LiMgH2 (P4/mmm), at 10 GPa by MS2 → calculated VBM–CBM gap 0.00 eV
AlBiO4 (I-4) by GLLB-SC → calculated VBM–CBM gap 3.83 eV
B6N5As (P-6m2) by r2SCAN+D3(BJ) (remark: doubtful) → calculated VBM–CBM gap 0.17 eV
AlInN2 (R3m), at 8 GPa by HSE06@PBE → calculated VBM–CBM gap 2.06 eV [expt.: Al0.5In0.5N (alloy, wurtzite, P63mc): optical gap = 2.56 eV (film, sputtered on sapphire, degenerate n-type 10^20-10^21 cm-3, Burstein-Moss shifted)]
Pt2ZrSe6 (P-3m1), +2.4% biaxial strain in the (0001) plane, other dimensions held by rev-vdW-DF2 → calculated VBM–CBM gap 0.00 eV
wurtzite zinc monoselenide (P63mc), -0.75% biaxial strain in the (0001) plane by HSE06@PBE → calculated VBM–CBM gap 2.42 eV [expt.: unstrained ZnSe (wurtzite, P63mc): band gap = 2.8 eV]
MnFe2Co (Cmmm) by SCAN → calculated VBM–CBM gap 0.00 eV
strontium titanium trioxide (P4mm), +0.8% biaxial strain in the (001) plane by GW (G0W0@LDA) → calculated VBM–CBM gap 3.37 eV [expt.: unstrained SrTiO3 (perovskite): band gap = 3.2 eV (indirect, approximate)]
Na2CuF4 (P21/c), +1.5% biaxial strain in the (100) plane, other dimensions held by PBEsol → calculated VBM–CBM gap 0.95 eV
monoclinic zirconium(IV) oxide by PW91 → calculated VBM–CBM gap 3.64 eV [expt.: band gap = 5.5 eV]
Rh3W (P63/mmc) by rSCAN → calculated VBM–CBM gap 0.00 eV
Ga4PSb3 (Pmm2) by RPBE (remark: doubtful: the gap is so narrow that the bands may be crossed or inverted) → calculated VBM–CBM gap 0.14 eV